Calculated properties

According to PET-MAD-S 1.6 (machine-learned potential), Ta2O5 (Cmmm) (-1.5% biaxial strain in the (010) plane) has an average volume per atom of 13.5 Å³/atom. Measurements on unstrained Ta2O5 (Pmmm) find a volume of 12.73 Å³/atom (diffraction).
At the DFT (PBEsol) level, HgMg₃S₄ (#156) shows an average volume per atom of 23.3 Å³/atom.